{"compound": "BaMg8Zn15S24", "space_group": "P1", "system": "(11-1) surface", "method": "DFT-r2SCAN", "surface energy γ [J m-2]": 0.5}
{"compound": "(201)-oriented Na2SrMnV2O8 surface", "space_group": "#14", "method": "r2SCAN+U", "surface energy γ [J m-2]": 0.8}
{"compound": "ordered Sr0.75Ca0.25O", "space_group": "#65", "method": "the study of doping limits (r2SCAN, against HSE06's band edges)", "n-type Fermi-level pinning position below the conduction band edge [eV]": 0.077, "p-type dopability limit above the valence band edge [eV]": 0.18}
{"compound": "TlMg16Ga7P8N32", "space_group": "#8", "method": "r2SCANh", "formation energy per atom [eV per atom]": -0.9}
{"compound": "dolomite-type BaTi(BO3)2", "method": "derived from a search for surface states (r2SCAN)", "remark": "may differ on a face or cut of like energy", "surface-to-bulk band gap ratio (semilocal DFT) [%]": 87}
{"compound": "Cu3Ni4ZrO12", "space_group": "#204", "method": "DFT-r2SCAN", "calculated electronic band gap [eV]": 0.0}
{"compound": "(131)-oriented RuGa2 surface", "space_group": "#70", "method": "DFT-r2SCAN", "work function Φ [eV]": 4.6}
{"compound": "Bi3SbS6", "space_group": "#11", "method": "DFT-HSE06", "calculated lowest direct bandgap [eV]": 1.63}
{"compound": "Ca16SnMo15O48", "space_group": "#2", "method": "r2SCAN+U", "remark": "the magnetic order is undecided", "net magnetization [μ_B/atom]": 0.0}
{"compound": "MnNiSi", "space_group": "Pnma", "method": "DFT-r2SCAN", "formation energy per atom [eV per atom]": -0.5}
{"compound": "ScMgB", "space_group": "P-3m1", "method": "r2SCAN+rVV10", "modulus of elasticity in shear [GPa]": 58, "elastic modulus (E) [GPa]": 140}
{"compound": "(31-2)-oriented Fe3Co7 surface", "space_group": "#12", "method": "DFT-r2SCAN", "work function Φ [eV]": 4.9}
{"compound": "Zn2Sn2AsP3", "space_group": "C2", "method": "r2SCAN+rVV10", "formation energy per atom [eV per atom]": -0.3}
{"compound": "ScCu4Ag", "space_group": "#216", "method": "DFT-r2SCAN", "formation energy per atom [eV per atom]": -0.2}
{"compound": "(112)-oriented Pd8Au2Hg surface", "space_group": "#12", "method": "RPBE", "RPBE ΔE_ads(*H) [eV]": -0.53, "RPBE ΔE_ads(*S) [eV]": -1.35, "RPBE adsorption energy difference E_ads(H) − E_ads(S) [eV]": 0.82}
{"compound": "Ta8Ag", "space_group": "#139", "method": "DFT-r2SCAN", "calculated electronic band gap [eV]": 0.0}
{"compound": "SmPt2Cu3", "space_group": "#191", "method": "DFT-r2SCAN", "remark": "+1.02 eV on another face", "atomic hydrogen adsorption energy minus CO adsorption energy from the r²SCAN meta-GGA [eV]": 1.32}
{"compound": "ordered InTe0.5Se0.5", "space_group": "#160", "method": "DFT-r2SCAN", "atomic volume [Å³/atom]": 34}
{"compound": "(102)-oriented La2PdCu5 surface", "space_group": "#11", "method": "DFT-r2SCAN", "work function Φ [eV]": 2.5}
{"compound": "TaSe4", "space_group": "#124", "method": "DFT-r2SCAN", "D_calc [g/cm^3]": 7.20, "ΔE vs. competing phases [meV per atom]": 46, "E_coh per atom [eV per atom]": 4.17, "N(EF) [per eV per atom]": 0.24}
{"compound": "(20-1)-oriented PdRh2Nb4Te12 surface", "space_group": "#12", "method": "r2SCAN+rVV10", "surface energy γ [J m-2]": 0.2}
{"compound": "(110)-oriented Pd2B surface", "space_group": "#58", "method": "DFT-r2SCAN", "H2S adsorption energy ΔE_ads in the molecular state from r2SCAN [eV]": -0.92}
{"compound": "1T-SiTe2", "space_group": "#164", "method": "r2SCAN+rVV10", "net magnetization [μ_B/atom]": 0.0}
{"compound": "beta-La2WO6", "method": "DFT-r2SCAN", "atomic volume [Å³/atom]": 14, "expt.": "La2WO6 (Pmn21): volume 15.04 Å³/atom (298 K, diffraction)"}
{"compound": "YSc3O6", "space_group": "#11", "method": "DFT-HSE06", "calculated electronic band gap [eV]": 4.3}
{"compound": "CrRh7Se36Cl24", "space_group": "P1", "method": "r2SCAN+rVV10", "atomic volume [Å³/atom]": 26}
{"compound": "CeAgSn", "space_group": "P63mc", "method": "DFT-r2SCAN", "incompressibility [GPa]": 67}
{"compound": "BaPd(NO2)4·H2O", "space_group": "P21/c", "method": "DFT-HSE06", "calculated lowest direct bandgap [eV]": 3.87}
{"compound": "Fe2Pt3Al", "space_group": "#65", "method": "DFT-r2SCAN", "formation energy per atom [eV per atom]": -0.6}
{"compound": "C14 ZrFe2", "space_group": "P63/mmc", "method": "DFT-r2SCAN", "atomic volume [Å³/atom]": 15, "expt.": "ZrFe2 (Fd-3m): volume 14.83 Å³/atom (diffraction)"}
{"compound": "beta-CdUO4", "method": "TASK", "calculated direct–fundamental bandgap difference (TASK) [eV]": 0.05}
{"compound": "(0001)-oriented Cd2CoBr6 surface", "space_group": "#162", "method": "r2SCAN+rVV10", "ionization potential (IP) [eV]": 6.9}